First-principles data

At the r2SCAN+rVV10 level, NaMnCrTe$_{2}$ (I$\bar{4}$m2) shows a volume of 26.3 Å³ per atom.
At the r2SCAN+rVV10 level, FeSbO$_{3}$ (R$\bar{3}$) shows a volume of 14.9 Å³ per atom.
According to r2SCAN+rVV10, mercurous oxide (C2/c) has a volume of 19.0 Å³ per atom.
According to r²SCAN, NaPt$_{6}$Zn$_{4}$In (Cmmm) has a volume of 15.1 Å³ per atom.
According to r²SCAN, hexagonal potassium fluorogermanate (P6$_{3}$mc) has a volume of 14.5 Å³ per atom. Measurements on K2GeF6 (P-3m1) find a volume of 14.13 Å³/atom (diffraction).
At the r2SCAN+rVV10 level, La$_{2}$TeI$_{2}$ (R$\bar{3}$m) shows a volume of 38.2 Å³ per atom.
At the r²SCAN level, EuIrGe$_{2}$ (Cmcm) shows a volume of 20.5 Å³ per atom.
At the r²SCAN level, KAg$_{6}$F$_{3}$ (R$\bar{3}$m) shows a volume of 18.0 Å³ per atom.
At the r2SCAN+rVV10 level, K$_{2}$CaSnTe$_{4}$ (I$\bar{4}$2m) shows a volume of 35.1 Å³ per atom.
At the r2SCAN+rVV10 level, KPd$_{2}$Br$_{4}$Cl (Cc) shows a volume of 28.2 Å³ per atom.
At the r2SCAN+U level, CuCrF5 (P-1) shows a volume of 12.2 Å³ per atom.
According to r²SCAN, KCrP2Se7 (C2) has a volume of 28.3 Å³ per atom.
At the r²SCAN level, monoclinic bismuth titanate shows a volume of 12.9 Å³ per atom. Experiment gives Bi4Ti3O12 (Fmmm) a volume of 12.97 Å³/atom (diffraction).
According to PBE, LaNiSi (I4$_{1}$md) has a volume of 20.5 Å³ per atom.
At the r²SCAN level, WRe$_{2}$B (Pnma) (spin-restricted) shows a volume of 12.6 Å³ per atom.
According to r2SCAN+rVV10, Nb2CCl2 (R-3m) has a volume of 16.8 Å³ per atom.
At the PBE level, TiNbV$_{4}$ (F$\bar{4}$3m) shows a volume of 15.1 Å³ per atom.
At the r²SCAN level, GdOsSi (P4/nmm) shows a volume of 19.8 Å³ per atom.
According to HSEsol, TlAg3S2 (P-3m1) has a volume of 25.1 Å³ per atom. In experiments on TlAg3S2 (Pbcn), the volume is 21.01 Å³/atom (diffraction).
At the r2SCAN+rVV10 level, rhenium ditelluride (P$\bar{1}$) shows a volume of 25.8 Å³ per atom.
At the r²SCAN level, Ba2BiSbO6 (C2/m) shows a volume of 15.7 Å³ per atom. Experiment gives it a volume of 15.54 Å³/atom (diffraction).
At the rev-vdW-DF2 level, LiZrNF2 (P3m1) shows a volume of 12.0 Å³ per atom.
At the r²SCAN level, Li8O(BO3)2 (P-1) shows a volume of 8.6 Å³ per atom.
At the r²SCAN level, Ba$_{2}$MnSb$_{2}$O (I$\bar{4}$m2) shows a volume of 29.6 Å³ per atom.